Computed values

AgCr₃Se₈ (space group C2/m, #12), opposite spins on successive (010) layers by HSE => largest spin moment on one atom 3.221 μB
Al₄GeSb₂Se (space group I-42m, #121) by HSE => mean electron mass 0.17 electron masses
V₂Mg₃S₈ (space group R-3m, #166) by LAK (remark: doubtful: it includes the strain energy of another functional's geometry) => energy of formation -1.0 eV per atom
AgCuNi (space group Imma, #74), P = 4.5 GPa by MACE-MPA-0 (machine-learned potential) => volume 13 Å³ per atom
InAl3As2P2 (space group P3m1) by HSE => volume 23 Å³ per atom
Ni₂Pt₄RuMnFe₄ (space group P4mm, #99) by PET-OMat-S (machine-learned potential) => energy of formation -0.1 eV per atom
MgCo4Ga3 (space group R-3m) by PET-OMat-S (machine-learned potential) => energy of formation -0.2 eV per atom
barium orthogermanate (space group I4/mmm, #139) by LAK => median energy of the optical transitions 9.621 eV
ZrCuP₂ (space group P4/nmm, #129) by r²SCAN => lattice constant a 3.597 Å, lattice constant c 9.318 Å, density 5.969 g/cm³, mean distance to the nearest neighbour 2.516 Å, shortest distance from Cu to its first shell of neighbours 2.407 Å, longest distance from Cu to its first shell of neighbours 2.544 Å
D019 Fe3Ga (space group P63/mmc), +1.5% biaxial strain in the (0001) plane by GAM => density of states within about 0.2 eV of the Fermi level 0.998 states/eV per atom, spin polarisation near the Fermi level -66.10 %, largest spin moment on one atom 2.727 μB, energy relative to the unstrained cell 4.045 meV/atom, mean in-plane stress, positive in tension 3.650 GPa [experimental value: unstrained Fe3Ga (Fm-3m): ordered moment = 1.7 μB (for Fe)]
W3Mo4 (space group Fmm2) by EAM (force field) (remark: without LO-TO splitting) => top optical phonon 275 cm⁻¹
GaCoFeV (space group P4₂/mmc, #131) by r²SCAN (remark: doubtful) => energy relative to the F-43m order -18.52 meV/atom